{"formula": "InGa3P3Bi", "sg": "R3m, rhombohedral", "xc": "GFN1-xTB (tight binding)", "remark": "without LO-TO splitting", "ω_max(Γ) [cm⁻¹]": 326}
{"formula": "WAlLuO6", "sg": "P312, trigonal", "xc": "r2SCAN meta-GGA", "cell volume per atom [Å^3/atom]": 11.4}
{"formula": "WTe2", "sg": "R3m, rhombohedral", "xc": "B3PW91", "calculated Eg (direct) [eV]": 1.910}
{"formula": "GaHf5N4", "sg": "I4/m, tetragonal", "case": "at p = 6 GPa", "xc": "DFT (PBEsol)", "remark": "without LO-TO splitting", "ω_max(Γ) [cm⁻¹]": 545}
{"formula": "Lu2PtAl3", "sg": "R-3m", "case": "on the lattice of La2PtAl3", "xc": "HSEsol", "near-Fermi-level density of states (DOS, window half-width ≈ 0.2 eV) [states/eV per atom]": 0.519}
{"formula": "RuLuNaH6", "sg": "F-43m, cubic", "xc": "AM05", "ΔHf [eV/atom]": -0.53}
{"formula": "Fe5Ga", "sg": "Cmmm", "xc": "r2SCAN meta-GGA", "remark": "without LO-TO splitting", "ω_max(Γ) [cm⁻¹]": 301}
{"formula": "WMoAl10", "sg": "P312", "xc": "PET-OMat-S (machine-learned potential)", "cell volume per atom [Å^3/atom]": 15.4}
{"formula": "sphalerite-type CdSe", "measured": "band gap = 1.7 eV (sphalerite, 300 K, direct)", "xc": "B1WC", "calculated band gap [eV]": 1.39}
{"formula": "zinc-blende Si0.5Ge0.5", "sg": "F-43m, cubic", "case": "uniaxial [110] strain of +0.75%", "xc": "Tersoff (force field)", "E_strain [meV per atom]": 0.544, "uniaxial stress (+ tensile, − compressive) [GPa]": 1.095}
{"formula": "CaMgBi", "sg": "I4/mmm", "xc": "HSE06 hybrid DFT", "near-Fermi-level density of states (DOS, window half-width ≈ 0.2 eV) [states/eV per atom]": 0.178, "arithmetic mean of the Voigt and Reuss shear moduli [GPa]": 26.46, "polycrystalline Young's modulus (Hill) [GPa]": 65.15, "c11 [GPa]": 74.81, "c12 [GPa]": 33.81, "c13 [GPa]": 15.90}
{"formula": "B4PBiSb2", "sg": "R3m, rhombohedral", "xc": "PET-OMAD-S (machine-learned potential)", "remark": "without LO-TO splitting", "ω_max(Γ) [cm⁻¹]": 731}
{"formula": "TiSiO4", "sg": "Pmc2_1, orthorhombic", "xc": "DFT (PBEsol)", "aggregate shear-wave velocity VS [km/s]": 3.786, "Debye temperature from elastic constants [K]": 510.5}
{"formula": "ordered K2Sr2As0.5P0.5Bi", "sg": "I4mm, tetragonal", "xc": "HSEsol", "remark": "doubtful", "mh* (harmonic average over directions) [m_0]": 2.308}
{"formula": "TiLi2K2Te4", "sg": "C222, orthorhombic", "xc": "DFT (PBEsol)", "remark": "without LO-TO splitting", "ω_max(Γ) [cm⁻¹]": 387}
{"formula": "W2ZrO8", "sg": "P-3m1, trigonal", "measured": "W2ZrO8 (P213): volume = 17.44 Å³/atom (diffraction)", "xc": "rVV10", "remark": "doubtful: two programs disagree under rVV10", "cell volume per atom [Å^3/atom]": 16.1}